At the HSE06 level, LiTaO2 (R3m) shows a theoretical smallest direct band-gap energy Eg,dir of 2.75 eV.
At the r2SCAN+U level, CrGd3O5Te (P4mm) shows a magnetic moment of 0.00 μB/atom.
According to r2SCAN, β-lithium orthovanadate has a heat of formation of -2.56 eV/atom.
According to r2SCAN, Ni2Mn2GeSb (P-4m2) has a highest magnetic moment on any atom of 3.79 μB, a saturation magnetization of 0.91 T, an absolute spin polarisation at the Fermi level of 35 % and an energy change from FM to the most stable non-FM ordering of 154 meV per magnetic atom.
According to r2SCAN, germanium (P43212) has a magnetic moment of 0.00 μB/atom.
According to HSE06, B2O3 (Cc) has a theoretical Eg of 7.71 eV. In the lab, B2O3 (phase not stated) shows a band gap of 9.0 eV.
According to r2SCAN, Sr3Zn2Ge2 (Immm) has a density ρ of 4.55 g/cm³, a cohesive energy (E_coh) of 2.76 eV/atom and an electronic density of states at the Fermi level N(EF) of 0.42 per eV per atom.
At the PBE level, Nb9Ru4Os3 (Pm-3m) shows a volume per atom of 16.3 Å³/atom.
According to r2SCAN, RbNaNiAs2 (Cmcm) has a density ρ of 4.36 g/cm³, an energy relative to competing phases of -19 meV atom⁻¹ and a cohesive energy (E_coh) of 2.96 eV/atom.
According to r2SCAN+rVV10, NiFeSb2 (P-3m1) has a density ρ of 8.32 g/cm³, an energy relative to competing phases of 96 meV atom⁻¹, a cohesive energy (E_coh) of 3.92 eV/atom and an electronic density of states at the Fermi level N(EF) of 0.62 per eV per atom.
According to r2SCAN, Mn5VN4 (Cmmm) has a density ρ of 5.99 g/cm³, an energy relative to competing phases of 86 meV atom⁻¹, a cohesive energy (E_coh) of 4.62 eV/atom and an electronic density of states at the Fermi level N(EF) of 0.47 per eV per atom.
According to r2SCAN+U, cobalt sulfate (I-4) has a heat of formation of -1.50 eV/atom. Measurements on CoSO4 (phase not stated) find a formation enthalpy of -1.534 eV/atom (298 K).
According to r2SCAN+rVV10, MgAl2H8 (P-3m1) has a volume per atom of 12.2 Å³/atom.
According to PBE, InPt2Dy (Fm-3m) (remark: 4f moments left out) has a magnetic moment of 0.00 μB/atom.
According to r2SCAN+rVV10, PdC2N2 (Fdd2) has a density ρ of 3.09 g/cm³, an energy relative to competing phases of 394 meV atom⁻¹ and a cohesive energy (E_coh) of 5.52 eV/atom.
According to r2SCAN, In2SrBaGe2 (P63/mmc) has a density ρ of 5.62 g/cm³, an energy relative to competing phases of 13 meV atom⁻¹, a cohesive energy (E_coh) of 3.34 eV/atom and an electronic density of states at the Fermi level N(EF) of 0.19 per eV per atom.
At the r2SCAN level, Al4Rh7Ti2 (R-3m) shows a density ρ of 8.59 g/cm³, a cohesive energy (E_coh) of 5.75 eV/atom and an electronic density of states at the Fermi level N(EF) of 0.352 per eV per atom.
At the r2SCAN+U level, CoH2F4(HF2) (P-1) shows a magnetic moment of 0.00 μB/atom.
According to RPBE, ordered W0.5Mo0.5Te2 (Pmma) (compare: mixture) has a volume V from the Hammer–Hansen–Nørskov functional (RPBE) of 35.68 Å³/atom and a RPBE formation energy of -0.165 eV/atom.
At the HSE06 level, MnKHO (Cmce) shows a theoretical smallest direct band-gap energy Eg,dir of 3.12 eV.
At the r2SCAN level, CuKTe (P63/mmc) shows a density ρ of 4.45 g/cm³, an energy relative to competing phases of -18 meV atom⁻¹ and a cohesive energy (E_coh) of 3.04 eV/atom.
At the r2SCAN+rVV10 level, U2O2Cl5 (Cmmm) shows a theoretical Eg of 0.00 eV.
At the r2SCAN level, LiBO2 (P21) shows a volume per atom of 9.4 Å³/atom. Experiment gives LiBO2 (P21/c) a volume of 9.26 Å³/atom (diffraction).
According to r2SCAN+rVV10, Zr3N3IF3 (P-1) has a theoretical Eg of 0.66 eV.
According to r2SCAN, Hf3B4C (P63/mmc) has a density ρ of 11.63 g/cm³, an energy relative to competing phases of 30 meV atom⁻¹, a cohesive energy (E_coh) of 7.48 eV/atom and an electronic density of states at the Fermi level N(EF) of 0.10 per eV per atom.
At the r2SCAN+rVV10 level, ordered Ba0.5Ca0.5P3 (Cm) shows a volume per atom of 22.3 Å³/atom.
According to PBE, chalcopyrite zinc tin phosphide (I-42d) has a density ρ of 4.40 g/cm³, an energy relative to competing phases of -8 meV atom⁻¹ and a cohesive energy (E_coh) of 3.02 eV/atom. Measurements on ZnSnP2 (I-42d) find a density of 4.527 g/cm³ (chalcopyrite, X-ray).
At the r2SCAN with spin-orbit coupling level, Cs2HgPb (Cmcm) shows a spin splitting at the top of the valence band with the r2SCAN meta-GGA of 0.000 meV, a Rashba parameter at the VBM (r2SCAN) of 0.00 eV Å, a CB-edge spin splitting Δc from r2SCAN of 0.000 meV, a Rashba coupling strength αR at the bottom of the conduction band in r2SCAN of 0.00 eV Å and a ΔE_valley (VBM, r2SCAN) of 0.000 meV.
According to r2SCAN+rVV10, RePO4F (P-1) has a theoretical smallest direct band-gap energy Eg,dir of 1.49 eV.
At the PBE level, norsethite barium magnesium carbonate (R-3c) shows a heat of formation of -2.16 eV/atom. Measurements on BaMg(CO3)2 (R-3c) find a formation enthalpy of -2351 kJ/mol (298.15 K, temperature dependence of the solubility product).
At the PBE level, Rh3GdSi2 (Imma) shows a bulk modulus B of 170 GPa.
At the r2SCAN level, CaCu4As2 (R-3m) shows a theoretical Eg of 0.00 eV.